{"formula": "SnI2F2", "sg": "P2/c", "xc": "DFT-HSE06", "calculated electronic band gap [eV]": 2.00}
{"formula": "CaFe2B2", "sg": "I4/mmm", "xc": "DFT-PBE", "volume [Å³/atom]": 13.1}
{"formula": "PNH₃Cl₃", "sg": "P2₁/m, No. 11", "xc": "r2SCAN+D4", "enthalpy of formation [eV/atom]": -0.59}
{"formula": "Nb₂MoPt", "sg": "Ama2, No. 40", "xc": "DFT-r2SCAN", "density [g/cm³]": 11.86, "energy of cohesion [eV/atom]": 6.40, "N(E_F) [per eV per atom]": 1.00}
{"formula": "Mg₂Si", "sg": "Fm-3m, No. 225", "xc": "DFT-PBE", "volume [Å³/atom]": 21.5, "observed": "volume 21.34 Å³/atom (diffraction)"}
{"formula": "Sr3Fe2O8", "sg": "R-3m", "xc": "DFT-r2SCAN", "maximum local magnetic moment [μB]": 2.07, "magnetisation μ_0M [T]": 0.00, "ferromagnetic stabilization energy relative to the lowest competing magnetic order [meV per magnetic atom]": -7}
{"formula": "HgAuSF", "sg": "P2₁/c, No. 14", "xc": "r2SCAN+D4", "density [g/cm³]": 9.05}
{"formula": "CaRu₂GeAs", "sg": "I4mm, No. 107", "xc": "r2SCAN+rVV10", "magnetization M [μB/atom]": 0.00}
{"formula": "CuNb₄N₅", "sg": "P-6m2, No. 187", "case": "no spin", "xc": "DFT-r2SCAN", "bulk modulus B [GPa]": 274}
{"formula": "LiSrVO₄", "sg": "P2₁/c, No. 14", "case": "compare: mixture", "xc": "RPBE", "V_0 (RPBE) [Å³/atom]": 14.69, "RPBE formation energy [eV/atom]": -2.565}
{"formula": "Cd₂CoO₄", "sg": "Fddd, No. 70", "xc": "r2SCAN+U", "maximum local magnetic moment [μB]": 2.98, "magnetisation μ_0M [T]": 0.00, "ferromagnetic stabilization energy relative to the lowest competing magnetic order [meV per magnetic atom]": -45}
{"formula": "Sb₂TeSe₂", "sg": "R3m, No. 160", "xc": "rev-vdW-DF2", "enthalpy of formation [eV/atom]": -0.22}
{"formula": "NaFe₂Ni₃", "sg": "P6/mmm, No. 191", "xc": "DFT-r2SCAN", "volume [Å³/atom]": 13.8}
{"formula": "CsTlNiF₆", "sg": "F-43m, No. 216", "xc": "r2SCAN+U", "density [g/cm³]": 5.61}
{"formula": "CoAlO(AsO₄)", "sg": "C2/c, No. 15", "xc": "DFT-HSE06", "magnetization M [μB/atom]": 0.00}
{"formula": "MgVO₃", "sg": "C2/m, No. 12", "xc": "DFT-r2SCAN", "enthalpy of formation [eV/atom]": -2.76}
{"formula": "β-Mn₂V₂O₇", "sg": "C2/m, No. 12", "case": "gap: HSE06, wavelength: 589, thickness: 500", "xc": "r2SCAN+U", "calculated Kane energy E_P of the lowest direct interband transition [eV]": 0.08}
{"formula": "CsHgBrCl₂", "sg": "I4/mcm, No. 140", "xc": "r2SCAN+rVV10", "density [g/cm³]": 5.05, "formation energy with respect to competing phases [meV atom⁻¹]": 9, "energy of cohesion [eV/atom]": 2.51}
{"formula": "Ba₂Cu₃O₄Cl₂", "sg": "I4/mmm, No. 139", "xc": "DFT-r2SCAN", "density [g/cm³]": 4.66, "energy of cohesion [eV/atom]": 4.48}
{"formula": "brannerite-type CuV₂O₆", "sg": "C2/m, No. 12", "xc": "r2SCAN+U+rVV10", "volume [Å³/atom]": 10.6}
{"formula": "BaMg3Zn2", "sg": "P6/mmm", "xc": "DFT-r2SCAN", "volume [Å³/atom]": 25.2}
{"formula": "orthorhombic BeSiN₂", "sg": "Pna2₁, No. 33", "xc": "DFT-r2SCAN", "volume [Å³/atom]": 8.3, "observed": "volume 8.36 Å³/atom (diffraction)"}
{"formula": "KBaP", "sg": "F-43m, No. 216", "xc": "r2SCAN+rVV10", "enthalpy of formation [eV/atom]": -0.88}
{"formula": "Rb₂FeCl₄", "sg": "I4/mmm, No. 139", "case": "bands: pbesol, kelvin: 600", "xc": "PBEsol+DMFT on the frontier bands at 600 K, paramagnetic", "paramagnetic gap from DMFT on the frontier bands [eV]": 3.1, "paramagnetic-state persistent on-site moment (one Cartesian component) from dynamical mean-field theory on the frontier bands [μB]": 4}